Simulation summary

compound & symmetry & system & method & remark & theoretical minimum direct band gap [eV] & measured \\
\hline
Ag2GeSiTe4 & Fmm2 & - & HSE06 & - & 0.657 & - \\
Sr2ZnO2Br2 & C2/m & - & MGGAC & - & 4.961 & - \\
MgAgBr$_3$ & R$\bar{3}$ & - & DD-RSH-CAM & - & 5.405 & - \\
α-B & - & - & optB88-vdW & - & 2.023 & B (amorphous): smallest direct gap = 1.38 eV (film, from spectral dependence of imaginary permittivity, optical constants) \\
Ag$_2$GeS$_2$Te & Cmc2$_1$ & +4.5% [010]/[001] shear strain & LDA & - & 0.305 & - \\
InGa5Sb6 & Pmm2 & - & LAK & - & 0.464 & - \\
ThTlInF6 & P-6 & +3% biaxial strain in the (0001) plane, other dimensions held & N12 & - & 2.990 & - \\
greenockite (CdS) & - & +1.5% [1$\bar{1}$00] uniaxial strain & SCAN0 & - & 2.982 & unstrained CdS (wurtzite, P63mc): band gap = 2.42 eV (at Γ) \\
InCdGaF$_6$ & P312 & +1.2% equibiaxial strain in (0001) & r2SCAN & - & 3.158 & - \\
LiHf$_2$N$_3$ & P$\bar{3}$m1 & - & HSE06 & - & 3.786 & - \\
GeSi$_7$ & Pmm2 & +3% [001] uniaxial strain & M06-2X & - & 3.388 & - \\
RuAl2 & Fddd & - & LDA & doubtful: the gap is so narrow that the bands may be crossed or inverted & 1.248 & - \\
CdMg$_3$S$_2$Te$_2$ & Pm & - & AM05+U & - & 0.977 & - \\
Mg$_5$HgO$_6$ & C2/m & - & r2SCAN & - & 2.487 & - \\
KF & Fm-3m & -0.8% biaxial strain in the (111) plane & PBEsol+D3(BJ) & - & 6.423 & unstrained KF (NaCl structure, Fm-3m): band gap = 11.0 eV (approximate value) \\
GeSSe & P$\bar{3}$m1 & - & OFR2 & - & 0.703 & - \\
NaLuBi$_2$O$_6$ & R3 & - & LDA & - & 0.878 & - \\
Rb$_2$PdF$_2$Cl$_2$ & Pmm2 & - & PBEsol & - & 1.675 & - \\
BiGaO$_3$ & Cm & +2% equibiaxial strain in (001) & AM05 & - & 3.109 & - \\
In4S5Te & C2/m & - & HSE06 & - & 0.221 & - \\
HgGa$_2$Se$_2$ & R$\bar{3}$m & - & HSE06 & doubtful: it relaxed to a cell whose proportions differ from the given one's by over 8% & 2.248 & - \\
RuGa$_2$ & Fddd & - & revPBE0 & - & 2.128 & - \\
β-cristobalite SiO$_2$ & I$\bar{4}$2d & - & GLLB-SC & - & 10.31 & SiO2 (P42/mnm): optical gap = 8.75 eV (single crystal, 290 K, optical absorption threshold) \\
Cd$_2$SSe & P$\bar{4}$m2 & biaxially strained by +4.5% in the (110) plane, cell otherwise fixed & B3LYP & - & 1.572 & - \\